1. gold dioxide in R-3m: optB88-vdW volume 12.8 Å³ per atom
2. ZnMgO$_{2}$ in Cm: rigid-ion Morse (force field) volume 11.8 Å³ per atom
3. Pb$_{2}$SeTe in Cm: r2SCAN volume 32.4 Å³ per atom
4. Si$_{4}$GeSn$_{3}$ in Cmm2, -0.8% biaxial strain in the (001) plane: revTPSS volume 25.3 Å³ per atom
5. nickel in Fm-3m: CHGNet 0.3.0 (machine-learned potential) volume 10.8 Å³ per atom [measured: volume = 10.94 Å³/atom (diffraction)]
6. V$_{4}$TmGeSi in Pnnm: PBE volume 16.3 Å³ per atom
7. tellurium(IV) oxide in P4$_{3}$2$_{1}$2: PET-MAD-S 1.6 (machine-learned potential) volume 15.0 Å³ per atom [measured: volume = 14.70 Å³/atom (diffraction)]
8. Al5P3As2 in R3m, +4.5% biaxial strain in the (0001) plane: PET-MAD-S 1.6 (machine-learned potential) volume 23.0 Å³ per atom
9. GaInPSb in Pmm2: r2SCAN volume 27.2 Å³ per atom
10. Ga3PAs2 in P3m1: MACE-MPA-0 (machine-learned potential) volume 22.7 Å³ per atom
11. NbNaOH$_{3}$ in P-1: WC volume 11.2 Å³ per atom
12. PtPdCl$_{4}$ in Pc: PBEsol volume 24.2 Å³ per atom